PET-MAD-S 1.6 (machine-learned potential) run on monoclinic Pt2La3CaSi2 (Cm) finished: formation energy = -0.99 eV per atom
HSE06 run on hexagonal BaS (barium sulfide) (P6_3/mmc), +4.5% shear strain between [0001] and [11-20] finished: calculated band gap = 2.86 eV; vs experiment: unstrained BaS (rock salt, Fm-3m): band gap = 3.8 eV (indirect)
r2SCAN+rVV10 run on monoclinic Al3Te2Se2 (C2/m), -0.75% biaxial strain in the (100) plane finished: density of states within about 0.2 eV of the Fermi level = 0.212 states/eV per atom
GW (G0W0 from r2SCAN) run on C4H10N12O8 (C2/c) finished: calculated smallest direct gap = 6.386 eV
LAK run on Ru2Co3Si10 (R-3m), at 10 GPa finished: density of states within about 0.4 eV of the Fermi level = 0.299 states/eV per atom
HSE06 run on CuPt-ordered InAs0.5Sb0.5, at 2 GPa finished: calculated band gap = 0.00 eV; vs experiment: InAs0.5Sb0.5 (alloy, zinc blende, F-43m): band gap = 0.11 eV (film, 5 K, magneto-infrared transmission)
HSE06+D3(BJ) run on C3H6N8 (P-1), +2% biaxial strain in the (001) plane (remark: doubtful) finished: hole mass (harmonic mean over directions) = 3.106 m_e
PBEsol run on tetragonal In2CaAs (P4/mmm) (remark: without LO-TO splitting) finished: highest zone-center phonon = 181 cm⁻¹